Calculated properties

Calculations on MnFeB₂ (space group P2₁/m) with DFT (r2SCAN) yield a mean specific surface energy of the Wulff polyhedron of 2.421 J m⁻², a relative area of the most exposed facet family in the Wulff construction of 35 %, a flatness of the Wulff construction of 1.05, an elongation of the equilibrium crystal shape of 1.09, an ECS sphericity of 0.92 and a formation energy of a 5 nm nanoparticle of -0.201 eV per atom.

Calculations on wurtzite-derived BeSiN₂ (carriers: holes) with hybrid DFT (HSE06) yield a smallest HSE06 direct gap between the top two valence bands near the band edge of 0.01 eV.

Calculations on Tb₁₆AlP₁₅ (space group Im3̄m) with DFT-PBEsol (remark: 4f moments left out) yield a net magnetic moment μ of 0.0 μB/atom.

Calculations on a PbTeO₃(201) slab (space group P4₁) with r2SCAN+rVV10 yield a specific surface energy of 0.5 J m⁻².

Calculations on a HfNi₂Al₅(114) slab (space group I4/mmm) with the study of adsorption in BEEF-vdW (on RPBE's structures) yield a BEEF-vdW ensemble uncertainty in the Cl adsorption energy of 0.18 eV.

With DFT (LDA), we obtain for Ti₂Ta₃Mo₄ (space group I4/mmm) a bulk modulus K of 221 GPa.

Calculations on Pd₁₃Zn₃ (space group I4/mmm) with DFT (r2SCAN) yield a density of 11.21 g cm⁻³, a formation energy ΔE_cp relative to the most competing phases of 15 meV atom⁻¹, a cohesive energy (E_coh) of 3.86 eV per atom and a DOS at E_F of 0.95 per eV per atom.

Calculations on a V₆GeSi(211) slab (space group Pm3̄) with DFT-PBEsol yield a work function φ of 4.1 eV.

With DFT (r2SCAN), we obtain for Y₂Ni₃IrGe₄ (space group P4mm) a density of 8.48 g cm⁻³, a formation energy ΔE_cp relative to the most competing phases of 51 meV atom⁻¹, a cohesive energy (E_coh) of 5.20 eV per atom and a DOS at E_F of 0.52 per eV per atom.

Calculations on a LaMg₈Al₄(110) slab (space group I4/mmm) with DFT (r2SCAN) yield a specific surface energy of 0.8 J m⁻².

Calculations on the (110) surface of Rh2InTe (space group P21/c) with DFT (r2SCAN) yield a work function φ of 4.6 eV.

Calculations on beta-Ga2O3 (space group C2/m) (no spin) with r2SCAN+U yield a V/N of 10 Å³/atom. Measurements on Ga2O3 (C2/m) find a volume of 10.44 Å³/atom (273 K, diffraction).

Calculations on a neutral N monovacancy in Y₂ScN₃ (space group P3̄m1) with r2SCAN with the RPA's correction yield a RPA-corrected E_f(V_N) of 2.92 eV.

With DFT (r2SCAN), we obtain for a Ta₄Nb₈O₂₈ClF₃(011) slab (space group Cmmm) a specific surface energy of 0.9 J m⁻².

Calculations on a CuZn₂AlS₄(102) slab (space group I4̄2m) with r2SCAN+rVV10 yield a specific surface energy of 0.8 J m⁻².

Calculations on SrSCl (space group Immm) with an estimate of Ce³⁺'s light (PBEsol ΔSCF and a learned potential's force constants) yield an estimated Stokes shift of the Ce³⁺ emission of 0.35 eV and an estimated FWHM of each of the two Ce³⁺ emission bands at room temperature of 229 meV.

Calculations on a LaScCu₄(202̄3) slab (space group P6/mmm) with DFT (r2SCAN) yield a work function φ of 3.3 eV.

Calculations on a ZnRuO₄(110) slab (space group P2/c) with DFT (r2SCAN) yield a specific surface energy of 0.7 J m⁻².

Calculations on Rh₁₈Zn₁₀SnB₈ (space group Amm2) (nonmagnetic calculation) with DFT (r2SCAN) yield a V/N of 12 Å³/atom. As measured, Rh18Zn10SnB8 (P4/mbm) has a volume of 12.20 Å³/atom (diffraction).

With DFT (r2SCAN), we obtain for Nb₄NiB (space group P4/mcc) a V/N of 15 Å³/atom.

With DD-r2SCANH with spin-orbit coupling, we obtain for CuMg₂GaS₄ (space group I4̄) a computed E_gap of 3.5 eV.

With DFT (r2SCAN), we obtain for the (013) surface of Ti7Ta8CoC16 (space group P-1) (no spin) a specific surface energy of 1.7 J m⁻².

With DFT (r2SCAN), we obtain for a Fe₄Pt₅(211) slab (space group I4/mmm) a specific surface energy of 2.0 J m⁻².

With hybrid DFT (HSE06), we obtain for Mg₂HgCdS₄ (space group I4̄2m) a computed E_gap of 2.6 eV.

Calculations on Co₈Ni₃ (space group C2/m) with DFT (r2SCAN) yield a V/N of 11 Å³/atom.

Calculations on Ag₂GaBS₄ (space group I4̄) with r2SCANh yield a computed E_g (direct) of 2.95 eV, a computed band gap with SOC of 2.80 eV, a density of 4.70 g cm⁻³ and a formation energy ΔE_cp relative to the most competing phases of 22 meV atom⁻¹.

With vdW-DF-cx, we obtain for Pr₂PbO (space group P4/nmm) a formation energy per atom of -1.8 eV per atom.

Calculations on Sr₈HfTi₇O₂₄ (space group I4mm) with DFT (r2SCAN) yield a surface V_O formation energy of 5.60 eV.

With DFT (r2SCAN), we obtain for BaZrO₃ (space group I4/mcm) a computed E_gap of 3.7 eV. Experiment gives BaZrO3 (cubic perovskite, Pm-3m) a band gap of 4.8 eV (powder, UV-visible spectroscopy).

Calculations on Hf4MnBi2 (space group I4/mcm) with r2SCAN+rVV10 yield a V/N of 23 Å³/atom.

With DFT (r2SCAN), we obtain for Ca₂₄CrRu₅O₃₆ (space group P3̄) a bulk modulus K of 119 GPa.

Calculations on Pt at the Ag position in Ag₃PS₄ (space group Pmn2₁) with the study of a defect (r2SCAN, along one configuration coordinate) yield a full width at half height of the defect luminescence band at room temperature of 0.34 eV and a Huang-Rhys factor of the defect of 21.6.